Simulation summary

[GGA-PBEsol] Ga2PN (P4/mmm): density of states within about 0.4 eV of the Fermi energy = 0.390 states/eV per atom
[rigid-ion Morse (force field)] Li2O (Pnma): average volume per atom = 7.8 A^3/atom; vs measured: Li2O (Fm-3m): volume = 8.18 Å³/atom (diffraction)
[r²SCAN+D4] BaInAlTe4 (P4/nbm): hole effective mass (harmonic mean over directions) = 0.751 m₀
[r²SCAN] LaCoPoO6 (P312), +4.5% biaxial strain in the (0001) plane (remark: doubtful): orientationally averaged electronic relative permittivity εr,∞ = 6.801, static refractive index n(0) averaged over directions = 2.608
[LDA] CdCuOS (P4/nmm), (100)-plane biaxial strain: -1.5%: density of states within about 0.2 eV of the Fermi energy = 0.312 states/eV per atom
[mBEEF] Mg3BN3 (P63/mmc), +3% uniaxial strain along [1-100], other dimensions held: E_strained − E_unstrained = 5.289 meV atom⁻¹, σ (uniaxial, tension positive) = 4.971 GPa
[HSE] Ag2Al5 (C2/m) (remark: without LO-TO splitting): ω_max(Γ) = 280 cm^-1
[HSE] MnRh2Si (Fm-3m): frequency of the lowest Γ-point optical mode (negative values denote imaginary frequencies) = 202.8 cm^-1
[r²SCAN] rhombohedral BiAlO3 (R3c): stiffness matrix element C44 = 61.63 GPa, ν_VRH = 0.266, polycrystalline longitudinal elastic wave velocity vl = 5.344 km s⁻¹, transverse wave speed cT in a polycrystalline solid = 3.019 km s⁻¹, Debye temperature ΘD from the average sound velocity = 448.2 K
[HSE12] tetragonal MoGe2, +4.5% shear, axes [001] and [100]: frequency of the lowest Γ-point optical mode (negative values denote imaginary frequencies) = 177.0 cm^-1
[r²SCAN] K2CaSnGeS4 (Cm) (remark: doubtful: the cell and its end members may not have kept one structure): mixing energy relative to K2CaSn2S4 and K2CaGe2S4 in the C2/m structure = 1.928 meV atom⁻¹
[PET-OMat-S (machine-learned potential)] hexagonal CdTe, +1.5% shear, axes [11-20] and [1-100]: frequency of the lowest Γ-point optical mode (negative values denote imaginary frequencies) = 28.72 cm^-1